DFT results

Task: estimate the phonons at Γ and the response to a field (r²SCAN) result for TlAlO3 (Pnma) (temperature: 300, bands: hse06, carriers: electrons, doping: 19).
Answer: εs (AMSET input) 22.1 and effective polar optical phonon energy 59 meV

Q: What does r²SCAN, with independent particles give for the Co-Al compound Co17Al15 (No. 225) (gap: HSE06)?
A: The absorber thickness for OD = 3 at λ = 193 nm is 53 nm, the film n at 193 nm is 2.33 and the extinction coefficient κ of the film at a wavelength of 193 nm is 1.96.

Q: What does r2SCAN give for Sc4Ru5In (R-3m)?
A: The formation energy from the elements is -0.5 eV per atom.

Task: estimate the r²SCAN+rVV10 result for W7Te6S8 (No. 174) (remark: with spin-orbit coupling).
Answer: energy relative to competing phases 42 meV/atom

Q: What does r²SCAN with the gap of HSE06, with independent particles give for Zr3Ru5SiSb2 (No. 156)?
A: The extinction coefficient κ of the film at a wavelength of 365 nm is 2.64 and the film n at 365 nm is 4.29.

Q: What does Boltzmann equation in PET-OMat, on a structure that the potential relaxed and DFT didn't give for Co3Mn7O11 (P21) (temperature: 300)?
A: The phonon mean free path at 50% cumulative lattice thermal conductivity at 300 K (BTE, machine-learning potential) is 20.5 nm, the κL along a at 300 K (MLIP, BTE) is 2.13 W/m·K, the phononic thermal conductivity κph parallel to the crystallographic b axis at 300 K from the BTE with a machine learning potential (MLP) is 3.17 W/m·K and the lattice contribution to the c-axis thermal conductivity at 300 K from Boltzmann transport theory with a machine learning potential (MLP) is 2.73 W/m·K.

Experimentally, AlAsO4 (P3121) has a volume of 13.66 Å³/atom (diffraction).
Q: What does r2SCAN give for AlAsO4 (aluminum arsenate) (No. 13)?
A: The atomic volume is 9 Å³ per atom.

Task: estimate the the Boltzmann equation for a metal (r²SCAN, scaled by Ziman's formula, with PBEsol's spin-orbit correction) result for the Ba-Ag-Au-Cd compound BaAg3AuCd (No. 187) (spin-orbit: if heavy).
Answer: r2SCAN Ziman electron-phonon resistivity at 77 K, SOC-corrected where applicable 4.71 micro-ohm cm

Q: What does r2SCAN give for the Pt-Ga compound PtGa (No. 198)?
A: The electrical resistivity of a square nanowire 8 nm wide at 300 K (r2SCAN) is 64.1 micro-ohm cm.

Q: What does r2SCAN give for PmPt2B2C (P4/mmm)?
A: The ρ_calc is 11.93 g/cm³, the energy relative to competing phases is 63 meV/atom and the total DOS at the Fermi energy is 0.31 per eV per atom.

Q: What does r2SCAN give for the lithium aluminum boride LiAl3B8 (No. 191) (spin-orbit: if heavy)?
A: The logarithmically averaged phonon energy ħω_log is 57.1 meV, the clean-limit London penetration depth (r2SCAN, with any spin-orbit correction) is 31 nm, the coherence length ξ of the defect-free superconductor from r2SCAN, with any correction for spin-orbit interaction is 6967 nm and the λep⟨(ħω)²⟩ in r²SCAN, including any correction for spin–orbit coupling is 1779 meV².

Q: What does PBEsol give for MgAgAs (F-43m)?
A: The net spin moment is 0.0 μB/atom.

Q: What does r²SCAN+U give for Pt2VO6 (I4/m)?
A: The atomic volume is 13 Å³ per atom.

Q: What does r²SCAN+rVV10 give for PdO2 (palladium dioxide) (No. 60)?
A: The net spin moment is 0.0 μB/atom.

Task: estimate the r²SCAN+rVV10 result for Cs2HgCl4 (cesium tetrachloromercurate) (No. 18).
Answer: compression modulus 9 GPa

Task: estimate the r2SCAN result for the gallium aluminum arsenide GaAl4As5 (No. 160) (temperature: 300).
Answer: largest eigenvalue of κ_lat (r2SCAN, phonon BTE, T = 300 K) 55.98 W/m·K, isotopically pure average lattice thermal conductivity at 300 K (r2SCAN, BTE) 48.81 W/m·K, fractional four-phonon contribution to the inverse lifetime of heat-carrying phonons at 300 K from Boltzmann transport theory at the r2SCAN level 12.0 %, MFP below which phonons contribute 50% of κ_lat at 300 K (r²SCAN, BTE) 231.0 nm, lattice thermal conductivity along the a axis at 300 K from the Boltzmann transport equation with r2SCAN 55.98 W/m·K and b-axis lattice thermal conductivity at 300 K from the Boltzmann transport equation with r2SCAN 55.98 W/m·K

Q: What does r²SCAN, from the Fermi surface give for the barium bismuth zinc oxide Ba2BiZnO6 (No. 225)?
A: The mean plasma frequency is 2.33 eV.

Task: estimate the Boltzmann equation in PET-MAD, on a structure that the potential relaxed and DFT didn't result for AuSbTe (C2/c) (temperature: 300).
Answer: mean lattice thermal conductivity κL at 300 K (BTE, machine learning potential) 1.45 W/m·K, maximum directional lattice thermal conductivity κ_lat at T = 300 K (BTE with MLIP force constants) 2.16 W/m·K, smallest eigenvalue of κ_lat (ML potential, phonon BTE, T = 300 K) 0.65 W/m·K, κL anisotropy (max/min) at 300 K from the phonon BTE with an ML potential 3.33, isotropic average of κl at 300 K in the absence of isotopic disorder (MLFF-based Boltzmann transport calculation) 1.46 W/m·K and mode-averaged relative phonon linewidth ⟨Γ/ω⟩ (MLFF + BTE, 300 K) 1.63 %

Q: What does Boltzmann equation in r²SCAN+U give for DyMoO3 (Pnma) (temperature: 300)?
A: The mode-averaged phonon linewidth normalized by frequency at 300 K in r2SCAN with a Hubbard U correction is 7.0 % and the wave-like tunneling fraction of the lattice thermal conductivity at 300 K from the Boltzmann transport equation with r2SCAN+U is 29.00 %.

Q: What does QSGW give for the mercury titanium oxide HgTi2O5 (No. 2)?
A: The smallest direct gap from quasiparticle self-consistent GW is 5.51 eV.

Q: What does r²SCAN+rVV10 give for PbCd(BO3)2 (No. 148)?
A: The atomic volume is 11 Å³ per atom.

Task: estimate the r2SCAN result for a (100)-oriented surface of Na2W2O5N (No. 123).
Answer: γ_surf 1.2 J/m²

Task: estimate the HSE06 result for Cd2ZnBe7Te10 (Pmm2).
Answer: computed band-gap energy 2.3 eV

Q: What does HSEsol give for CaScAsF2 (No. 156)?
A: The static k value is 19.